Simulation summary

PET-OMAD-S (machine-learned potential) predicts that the Y-Ru-Zn-Cd compound Y6Ru4ZnCd (P4/mmm) (m/n superlattice, m = 1, n = 1) has an elastic constant C44 of 35.51 GPa, a Poisson's ratio ν_H in the Hill approximation of 0.309, a polycrystalline longitudinal sound velocity of 4.280 km s⁻¹, an isotropic aggregate V_S of 2.252 km s⁻¹ and an elastic Debye temperature θ_D of 274.1 K. MACE-MPA-0 (machine-learned potential) gives the Mn-V-Rh compound MnVRh2 (P4/mmm) (m/n superlattice, m = 1, n = 1) (remark: not the ground state) an elastic constant C44 of 88.43 GPa, a Poisson's ratio ν_H in the Hill approximation of 0.330, a polycrystalline longitudinal sound velocity of 5.150 km s⁻¹, an isotropic aggregate V_S of 2.596 km s⁻¹ and an elastic Debye temperature θ_D of 358.1 K. SevenNet-l3i5 (machine-learned potential) gives the La-Mn-Ga compound LaMnGa (P4/nmm) an elastic constant C44 of 14.95 GPa, a maximum phonon frequency at Γ (simulation cell) of 198.3 cm⁻¹, a Poisson's ratio ν_H in the Hill approximation of 0.362, a polycrystalline longitudinal sound velocity of 3.068 km s⁻¹, an isotropic aggregate V_S of 1.425 km s⁻¹ and an elastic Debye temperature θ_D of 168.6 K. PET-OMAD-S (machine-learned potential) predicts that the Y-Zr-Ir-Rh compound Y3ZrIr2Rh2 (P4/mmm) (m/n superlattice, m = 4, n = 4) has an elastic constant C44 of 47.72 GPa, a Poisson's ratio ν_H in the Hill approximation of 0.366, a polycrystalline longitudinal sound velocity of 4.189 km s⁻¹, an isotropic aggregate V_S of 1.926 km s⁻¹ and an elastic Debye temperature θ_D of 242.7 K. SevenNet-l3i5 (machine-learned potential) predicts that the Pt-Ni-Ga compound Pt2NiGa (I4/mmm) has an elastic constant C44 of 72.38 GPa, a Poisson's ratio ν_H in the Hill approximation of 0.381, a polycrystalline longitudinal sound velocity of 4.191 km s⁻¹, an isotropic aggregate V_S of 1.838 km s⁻¹ and an elastic Debye temperature θ_D of 254.6 K. MACE-MPA-0 (machine-learned potential) predicts that the Fe-Pd-Ni compound FePdNi4 (P-3m1) (m/n superlattice, m = 1, n = 1) has an elastic constant C44 of 72.58 GPa, a Poisson's ratio ν_H in the Hill approximation of 0.320, a polycrystalline longitudinal sound velocity of 5.717 km s⁻¹, an isotropic aggregate V_S of 2.941 km s⁻¹ and an elastic Debye temperature θ_D of 427.4 K. PET-OMat-S (machine-learned potential) predicts that the manganese ruthenium antimonide MnRu2Sb (P4/mmm) has an elastic constant C44 of 105.2 GPa, a Poisson's ratio ν_H in the Hill approximation of 0.297, a polycrystalline longitudinal sound velocity of 5.506 km s⁻¹, an isotropic aggregate V_S of 2.961 km s⁻¹ and an elastic Debye temperature θ_D of 396.6 K. PET-MAD-S 1.6+D3(BJ) (machine-learned potential) gives the rubidium zinc phosphide RbZnP (P63/mmc) an elastic constant C44 of 20.80 GPa, a Poisson's ratio ν_H in the Hill approximation of 0.205, a polycrystalline longitudinal sound velocity of 4.644 km s⁻¹, an isotropic aggregate V_S of 2.827 km s⁻¹ and an elastic Debye temperature θ_D of 316.7 K. PET-OMat-S (machine-learned potential) predicts that HfTiNi3CuGa2 (P3m1) (1 + 1 superlattice) has an elastic constant C44 of 51.85 GPa, a maximum phonon frequency at Γ (simulation cell) of 252.9 cm⁻¹, a Poisson's ratio ν_H in the Hill approximation of 0.323, a polycrystalline longitudinal sound velocity of 5.031 km s⁻¹, an isotropic aggregate V_S of 2.575 km s⁻¹ and an elastic Debye temperature θ_D of 355.6 K. In the lab, GeS2 (amorphous) shows a Debye temperature of 170 K (low-temperature limit). MACE-MPA-0 (machine-learned potential) gives GeS2 (I-42d) an elastic constant C44 of 21.31 GPa, a Poisson's ratio ν_H in the Hill approximation of 0.232, a polycrystalline longitudinal sound velocity of 3.747 km s⁻¹, an isotropic aggregate V_S of 2.213 km s⁻¹ and an elastic Debye temperature θ_D of 248.6 K. PET-OMAD-S (machine-learned potential) gives HfGaSn2 (I4/mmm) an elastic constant C44 of 16.84 GPa, a maximum phonon frequency at Γ (simulation cell) of 164.4 cm⁻¹ and a Poisson's ratio ν_H in the Hill approximation of 0.387. In the lab, InP (F-43m) shows a Poisson's ratio of 0.36, a microindentation hardness of 4.1 GPa and a Debye temperature of 425 K. In the lab, InP (zincblende, F-43m) shows a longitudinal speed of sound of 5.13 km/s (300 K) and a transverse speed of sound of 3.1 km/s (300 K). HSE06 hybrid DFT predicts that WZ InP has an elastic constant C44 of 29.89 GPa, a Poisson's ratio ν_H in the Hill approximation of 0.274, an empirically predicted hardness H_V of 5.377 GPa, a polycrystalline longitudinal sound velocity of 4.928 km s⁻¹, an isotropic aggregate V_S of 2.748 km s⁻¹ and an elastic Debye temperature θ_D of 308.8 K. EAM (force field) gives the Ti-Pt-Pd-Au compound TiPtPdAu (I-4m2) an elastic constant C44 of 58.56 GPa, a Poisson's ratio ν_H in the Hill approximation of 0.409, a polycrystalline longitudinal sound velocity of 3.930 km s⁻¹, an isotropic aggregate V_S of 1.543 km s⁻¹ and an elastic Debye temperature θ_D of 206.1 K. EAM (force field) gives Ta3Fe2 (I4/mmm) an elastic constant C44 of 58.72 GPa, a maximum phonon frequency at Γ (simulation cell) of 213.3 cm⁻¹, a Poisson's ratio ν_H in the Hill approximation of 0.382, a polycrystalline longitudinal sound velocity of 3.555 km s⁻¹, an isotropic aggregate V_S of 1.555 km s⁻¹ and an elastic Debye temperature θ_D of 212.2 K. SevenNet-l3i5 (machine-learned potential) gives the titanium cobalt phosphide TiCo2P2 (P-3m1) an elastic constant C44 of 68.88 GPa, a Poisson's ratio ν_H in the Hill approximation of 0.385, a polycrystalline longitudinal sound velocity of 6.597 km s⁻¹, an isotropic aggregate V_S of 2.854 km s⁻¹ and an elastic Debye temperature θ_D of 406.3 K. PET-MAD-S 1.6 (machine-learned potential) predicts that the Sr-Al-Bi compound SrAlBi2 (P4/mmm) has an elastic constant C44 of 21.79 GPa, a maximum phonon frequency at Γ (simulation cell) of 151.0 cm⁻¹, a Poisson's ratio ν_H in the Hill approximation of 0.329, a polycrystalline longitudinal sound velocity of 2.855 km s⁻¹, an isotropic aggregate V_S of 1.441 km s⁻¹ and an elastic Debye temperature θ_D of 155.9 K. SevenNet-l3i5 (machine-learned potential) gives the lutetium potassium fluoride LuKF4 (P4/mmm) an elastic constant C44 of 25.32 GPa, a maximum phonon frequency at Γ (simulation cell) of 423.7 cm⁻¹, a Poisson's ratio ν_H in the Hill approximation of 0.267, a polycrystalline longitudinal sound velocity of 4.709 km s⁻¹, an isotropic aggregate V_S of 2.654 km s⁻¹ and an elastic Debye temperature θ_D of 356.9 K. PET-MAD-S 1.6 (machine-learned potential) predicts that the Ba-Hg-Sn compound Ba2HgSn (P4/mmm) has an elastic constant C44 of 27.45 GPa, a maximum phonon frequency at Γ (simulation cell) of 121.8 cm⁻¹, a Poisson's ratio ν_H in the Hill approximation of 0.188, a polycrystalline longitudinal sound velocity of 3.215 km s⁻¹, an isotropic aggregate V_S of 1.992 km s⁻¹ and an elastic Debye temperature θ_D of 196.3 K. Experimentally, GaAs (F-43m) has a Poisson's ratio of 0.24, a microindentation hardness of 7.5 GPa, a longitudinal speed of sound of 5.09 km/s (298 K), a transverse speed of sound of 3.35 km/s (300 K) and a Debye temperature of 344 K (0 K). DFT-LDA gives wurtzite GaAs (P63mc) an elastic constant C44 of 35.30 GPa, a Poisson's ratio ν_H in the Hill approximation of 0.259, an empirically predicted hardness H_V of 6.606 GPa, a polycrystalline longitudinal sound velocity of 4.996 km s⁻¹, an isotropic aggregate V_S of 2.851 km s⁻¹ and an elastic Debye temperature θ_D of 335.1 K. MACE-MPA-0 (machine-learned potential) gives the zirconium platinum cobalt germanide Zr2PtCo3Ge4 (P-4m2) an elastic constant C44 of 58.47 GPa, a maximum phonon frequency at Γ (simulation cell) of 330.7 cm⁻¹, a Poisson's ratio ν_H in the Hill approximation of 0.383, a polycrystalline longitudinal sound velocity of 5.029 km s⁻¹, an isotropic aggregate V_S of 2.188 km s⁻¹ and an elastic Debye temperature θ_D of 295.8 K. MACE-MPA-0 (machine-learned potential) gives the Mg-Ta-Pt compound MgTaPt2 (P4/mmm) an elastic constant C44 of 100.5 GPa, a Poisson's ratio ν_H in the Hill approximation of 0.290, a polycrystalline longitudinal sound velocity of 4.042 km s⁻¹, an isotropic aggregate V_S of 2.196 km s⁻¹ and an elastic Debye temperature θ_D of 288.6 K. PET-OMat-S (machine-learned potential) predicts that SnSiC (I-4m2) has an elastic constant C44 of 38.57 GPa, a maximum phonon frequency at Γ (simulation cell) of 608.0 cm⁻¹, a Poisson's ratio ν_H in the Hill approximation of 0.341, an empirically predicted hardness H_V of 5.218 GPa, a polycrystalline longitudinal sound velocity of 5.260 km s⁻¹ and an isotropic aggregate V_S of 2.584 km s⁻¹. In experiments on Au (Fm-3m), the Poisson's ratio is 0.44 (polycrystal, 295 K) and the Debye temperature is 165 K (compiled low-temperature limit). In experiments on Au (phase not stated), the longitudinal speed of sound is 3.24 km/s (hard drawn, isotropic) and the transverse speed of sound is 1.2 km/s (hard drawn, isotropic). EAM (force field) predicts that hcp Au (P63/mmc) has an elastic constant C44 of 21.67 GPa, a Poisson's ratio ν_H in the Hill approximation of 0.419, a polycrystalline longitudinal sound velocity of 3.258 km s⁻¹, an isotropic aggregate V_S of 1.217 km s⁻¹ and an elastic Debye temperature θ_D of 159.8 K. SevenNet-l3i5 (machine-learned potential) gives Ta2Ti2GeSi (P4mm) an elastic constant C44 of 89.31 GPa and a Poisson's ratio ν_H in the Hill approximation of 0.346. SevenNet-0 (machine-learned potential) predicts that NaCuMnTe2 (P3m1) has an elastic constant C44 of 6.38 GPa, a Poisson's ratio ν_H in the Hill approximation of 0.344, a polycrystalline longitudinal sound velocity of 2.748 km s⁻¹, an isotropic aggregate V_S of 1.339 km s⁻¹ and an elastic Debye temperature θ_D of 151.0 K. PET-OMat-S (machine-learned potential) predicts that Ir2NbTiSiGe (P-6m2) (m/n superlattice, m = 2, n = 2) has an elastic constant C44 of 72.56 GPa, a Poisson's ratio ν_H in the Hill approximation of 0.316, a polycrystalline longitudinal sound velocity of 5.342 km s⁻¹, an isotropic aggregate V_S of 2.770 km s⁻¹ and an elastic Debye temperature θ_D of 373.0 K. PET-OMat-S (machine-learned potential) gives SnInMnMo3C2 (P3m1) (m/n superlattice, m = 1, n = 1) an elastic constant C44 of 57.52 GPa, a maximum phonon frequency at Γ (simulation cell) of 579.2 cm⁻¹, a Poisson's ratio ν_H in the Hill approximation of 0.292, a polycrystalline longitudinal sound velocity of 4.906 km s⁻¹, an isotropic aggregate V_S of 2.659 km s⁻¹ and an elastic Debye temperature θ_D of 364.5 K. PET-OMAD-S (machine-learned potential) predicts that Y3PAs2 (I4/mmm) has an elastic constant C44 of 34.53 GPa, a maximum phonon frequency at Γ (simulation cell) of 271.4 cm⁻¹, a Poisson's ratio ν_H in the Hill approximation of 0.247, a polycrystalline longitudinal sound velocity of 5.306 km s⁻¹, an isotropic aggregate V_S of 3.074 km s⁻¹ and an elastic Debye temperature θ_D of 356.1 K. SevenNet-l3i5 (machine-learned potential) predicts that CuNiLaNaAs2 (P-6m2) (m/n superlattice, m = 2, n = 2) has an elastic constant C44 of 20.72 GPa, a Poisson's ratio ν_H in the Hill approximation of 0.275, a polycrystalline longitudinal sound velocity of 3.588 km s⁻¹, an isotropic aggregate V_S of 1.998 km s⁻¹ and an elastic Debye temperature θ_D of 242.6 K. Stillinger-Weber (force field) predicts that Cd5ZnSe2Te4 (P3m1) has an elastic constant C44 of 21.56 GPa, a maximum phonon frequency at Γ (simulation cell) of 287.0 cm⁻¹, a Poisson's ratio ν_H in the Hill approximation of 0.291, a polycrystalline longitudinal sound velocity of 3.706 km s⁻¹, an isotropic aggregate V_S of 2.011 km s⁻¹ and an elastic Debye temperature θ_D of 213.0 K. PET-OMat-S (machine-learned potential) predicts that the Ta-Nb-Fe-Pt compound TaNbFe4Pt2 (P4/mmm) (m/n superlattice, m = 1, n = 1) has an elastic constant C44 of 125.8 GPa, a Poisson's ratio ν_H in the Hill approximation of 0.161, a polycrystalline longitudinal sound velocity of 3.832 km s⁻¹, an isotropic aggregate V_S of 2.435 km s⁻¹ and an elastic Debye temperature θ_D of 331.9 K. PET-MAD-S 1.6 (machine-learned potential) predicts that the Pt-Au-Zn compound Pt2AuZn (P4/mmm) has an elastic constant C44 of 87.86 GPa, a maximum phonon frequency at Γ (simulation cell) of 182.8 cm⁻¹, a Poisson's ratio ν_H in the Hill approximation of 0.342, a polycrystalline longitudinal sound velocity of 3.855 km s⁻¹, an isotropic aggregate V_S of 1.891 km s⁻¹ and an elastic Debye temperature θ_D of 254.2 K.